Simulation summary

formula & space group & case & method & remark & result & lab value \\
\hline
fcc calcium & #225 & under 3 GPa & PET-OMAD-S (machine-learned potential) & - & G$_H$ 10.05 GPa; VRH Young's modulus 26.68 GPa; C11 30.75 GPa; C12 23.24 GPa; C44 18.94 GPa; Poisson's ratio (Hill) 0.327 & Ca (Fm-3m) at ambient pressure: shear modulus 7.35 GPa, C11 22.8 GPa (single crystal), C12 16 GPa (single crystal), C44 14 GPa (single crystal), Poisson's ratio 0.31 (348 K); Ca (fcc, Fm-3m) at ambient pressure: Young's modulus 19.6 GPa (300 K, annealed) \\
Au$_5$Sn & #216 & - & r2SCAN & - & N(E) within ~0.2 eV of E$_F$ 0.520 states/eV per atom & - \\
C$_2$SiTi & #160 & +0.75% (0001) biaxial strain & PBEsol & - & mean atomic volume 11.7 Å³/atom & - \\
CuPt-ordered AlAs$_2$Ga & #160 & - & PBE+D3(BJ) & - & theoretical energy band gap 0.91 eV & - \\
CTaTi & #156 & - & r2SCAN & - & N(E) within ~0.2 eV of E$_F$ 0.894 states/eV per atom; average v$_F$ 2.875 10⁵ m/s; direction-averaged ω$_p$ 4.407 eV; ω$_p$ (basal plane) 4.318 eV; Drude ħω_p (c-axis component) 4.580 eV; ρ × λ (directional average) 8.345 10⁻¹⁶ Ω m² & - \\
α-titanium & #194 & -0.8% (0001) biaxial strain & WC & - & theoretical energy band gap 0.00 eV & unstrained Ti (P63/mmc): band gap 0 eV (a metal, no gap) \\
rhombohedral perovskite potassium niobate & - & -0.75% (0001) biaxial strain & PET-MAD-S 1.6+D3(BJ) (machine-learned potential) & - & E(ε) − E(0) 1.179 meV per atom; mean biaxial stress (tension positive) -1.986 GPa & - \\
rock-salt ScAs & Fm-3m & - & MACE-MPA-0 (machine-learned potential) & - & mean atomic volume 20.7 Å³/atom & volume 20.39 Å³/atom (diffraction) \\
NbRh3 & Pm-3m & - & PBEsol & - & C44 201.7 GPa; direction-averaged ω$_p$ 5.689 eV; ρ × λ (directional average) 9.379 10⁻¹⁶ Ω m²; Poisson's ratio (Hill) 0.256; polycrystalline longitudinal sound velocity 6.544 km/s; aggregate shear-wave velocity V$_S$ 3.747 km/s & - \\
BiCoTi & #216 & - & PET-OMat-S+D3(BJ) (machine-learned potential) & - & mean atomic volume 17.6 Å³/atom & - \\
GaF3 & R-3c & - & PBEsol & without LO-TO splitting & maximum zone-center phonon frequency (no LO-TO splitting) 639 cm^-1 & - \\
CsCl-type ruthenium aluminide & - & +2.4% (001) biaxial strain & PBE & - & N(E) within ~0.2 eV of E$_F$ 0.801 states/eV per atom; average v$_F$ 5.463 10⁵ m/s; direction-averaged ω$_p$ 7.697 eV; ω$_p$ (basal plane) 7.667 eV; Drude ħω_p (c-axis component) 7.757 eV; ρ × λ (directional average) 5.673 10⁻¹⁶ Ω m² & - \\
Ca$_3$SrTe$_4$ & #221 & - & PBEsol & - & formation enthalpy -1.66 eV atom⁻¹ & - \\
CaMg2Bi2 & P-3m1 & at 1 GPa & PBEsol & - & theoretical energy band gap 0.60 eV & - \\
CuInPt$_2$ & #123 & - & PBEsol & - & Debye temperature (elastic) 289.6 K & - \\
ditantalum silicide & #140 & under 12 GPa & PBEsol & - & volume change -4.672 % & - \\